Simulation summary

Hf3SiO8 (space group C2/m) by PBE => length of lattice vector a 9.285 Å, b 6.228 Å, unit cell dimension c 4.744 Å, density 8.371 g cm⁻³, ⟨dNN⟩ 1.926 Å, mean bond length at the Si site for 6-fold coordination 1.854 Å
tetragonal Al2HgS4 (space group #141), Bi-on-Hg substitution, 1 in 4 by PBE => length of lattice vector a 7.412 Å, unit cell dimension c 10.53 Å, avg. dopant–NN distance (4 neighbors) 2.663 Å, change in cell volume per atom 2.956 %
spinel tricobalt tetrasulfide by PBE => length of lattice vector a 9.293 Å; vs experiment: a = 9.42 Å (H1_1 (spinel type), diffraction)
trigonal Ga3InS3Se (space group #156) by PBE+D3(BJ) => length of lattice vector a 3.709 Å, unit cell dimension c 15.87 Å, density 4.384 g cm⁻³, ⟨dNN⟩ 2.432 Å, mean bond length at the In site for 4-fold coordination 2.525 Å
tetragonal O6Pb2TaZr (space group #123) by r²SCAN => length of lattice vector a 5.821 Å, unit cell dimension c 4.108 Å
CuPt-ordered Ga2PAs (space group R3m), S substituting for As, 1 in 7 by PBEsol => length of lattice vector a 3.922 Å, unit cell dimension c 19.26 Å, avg. dopant–NN distance (4 neighbors) 2.440 Å, change in cell volume per atom 0.187 %
hexagonal ordered W0.5Mo0.5Te2 (space group #187), Cr-on-W substitution, 1 in 4 by rev-vdW-DF2 (remark: doubtful) => length of lattice vector a 3.530 Å, unit cell dimension c 14.04 Å, avg. dopant–NN distance (6 neighbors) 2.662 Å, change in cell volume per atom -0.609 %
monoclinic Mo4SSeTe6 (space group #6), In-on-Mo substitution (site 1 of 4), 1 in 8 by rev-vdW-DF2 => length of lattice vector a 5.963 Å, b 3.451 Å, unit cell dimension c 14.31 Å, avg. dopant–NN distance (6 neighbors) 2.977 Å, change in cell volume per atom 3.775 %
rhombohedral sodium indate (space group #166) by PBEsol => length of lattice vector a 3.239 Å, unit cell dimension c 16.39 Å; vs experiment: a = 3.235, c = 16.35 Å (CsCl2I type)
orthorhombic In5Th3 (space group #63) by r²SCAN => length of lattice vector a 10.31 Å, b 8.281 Å, unit cell dimension c 10.41 Å
trigonal SSeTe2W2 (space group #156), Bi-on-Se substitution, 1 in 4 by r²SCAN+D3(BJ) => length of lattice vector a 3.386 Å, unit cell dimension c 13.62 Å, avg. dopant–NN distance (3 neighbors) 2.855 Å, change in cell volume per atom 1.591 %
orthorhombic tridymite (silica) (space group #20) by PBEsol => length of lattice vector a 5.000 Å, b 8.878 Å, unit cell dimension c 8.313 Å, density 2.163 g cm⁻³, ⟨dNN⟩ 1.615 Å, shortest nearest-neighbor distance 1.610 Å; vs experiment: a = 5.034, b = 8.755, c = 8.212 Å (diffraction, on the paper's own axes), density = 2.26 g/cm³ (α-tridymite)
1T-titanium diselenide (space group #164) by PBE+D3(BJ) => length of lattice vector a 3.482 Å, unit cell dimension c 5.846 Å; vs experiment: a = 3.535, c = 6.004 Å (octahedral)
hexagonal Br3Cs2I3Mg2 (space group #187), Cu-on-Mg substitution, 1 in 6 by PBEsol => length of lattice vector a 7.883 Å, unit cell dimension c 6.716 Å, avg. dopant–NN distance (6 neighbors) 2.726 Å, change in cell volume per atom -1.048 %
monoclinic Br4CoNi (space group #12) by rev-vdW-DF2 => length of lattice vector a 12.34 Å, b 3.607 Å, unit cell dimension c 6.369 Å, density 5.196 g cm⁻³, ⟨dNN⟩ 2.536 Å, β angle of the conventional unit cell 99.62 °
α-zirconium, Hf at a substitutional site, 4.17% Hf by r²SCAN => length of lattice vector a 3.244 Å, unit cell dimension c 5.142 Å, avg. dopant–NN distance (12 neighbors) 3.201 Å, change in cell volume per atom -0.316 %
cubic ordered Hf0.5Zr0.5W2 (space group #216), Nb-on-W substitution, 1 in 16 by PBE => length of lattice vector a 7.649 Å, avg. dopant–NN distance (6 neighbors) 2.724 Å, change in cell volume per atom 0.418 %
ReO3-type aluminum fluoride, Ti-on-Al substitution, 1 in 8 by PBE => length of lattice vector a 3.649 Å, avg. dopant–NN distance (6 neighbors) 1.957 Å
trigonal ordered Ge0.875Si0.125 (space group #156) by PBE => length of lattice vector a 4.040 Å, unit cell dimension c 13.27 Å
hexagonal Ge4LaSr (space group #191) by LDA => length of lattice vector a 4.370 Å, unit cell dimension c 8.495 Å, density 6.111 g cm⁻³, ⟨dNN⟩ 2.781 Å, shortest nearest-neighbor distance 2.523 Å
monoclinic InRb3S3 (space group #12), Pb-on-In substitution, 1 in 4 by PBEsol => length of lattice vector a 8.914 Å, b 13.64 Å, unit cell dimension c 7.899 Å, avg. dopant–NN distance (4 neighbors) 2.642 Å, change in cell volume per atom 1.889 %
monoclinic rubidium perrhenate (space group #15) by PBEsol => length of lattice vector a 8.325 Å, b 12.98 Å, unit cell dimension c 5.887 Å
monoclinic HfMgO7Si2 (space group #5), B-on-Si substitution, 1 in 6 by PBE => length of lattice vector a 6.513 Å, b 8.499 Å, unit cell dimension c 4.725 Å, avg. dopant–NN distance (4 neighbors) 1.488 Å, change in cell volume per atom -1.869 %
cubic ordered HgTe0.25S0.75 (space group #215), Bi-on-Te substitution, 1 in 4 by r²SCAN => length of lattice vector a 6.104 Å, avg. dopant–NN distance (4 neighbors) 2.773 Å, change in cell volume per atom 0.567 %